Simulation summary

Formula; Space group; System; experimental value; Functional; Remark; Result
SiGe₃C₄; P4̄3m; +2% [001] uniaxial strain, lateral dimensions fixed; -; AM05; -; conduction-band effective mass 0.39 m_e
Ag₂BiS₃; P2₁/c; -; -; DFT-PBE; doubtful; conduction-band effective mass 1.05 m_e
GeSi3O8; Cmmm; +0.8% biaxial strain in the (001) plane; -; DFT-PBEsol; -; "longest center-to-vertex distance in the O coordination polyhedron 1.915 angstrom; εzz (z normal to the (001) plane) -0.420 %"
24R-SiC; R3m; under biaxial strain of +2.4% in the (0001) plane; unstrained SiC (24-layer polytype, R3m): volume 10.37 Å³/atom (diffraction); MACE-MPA-0 (machine-learned potential); -; mean atomic volume 11.0 A^3/atom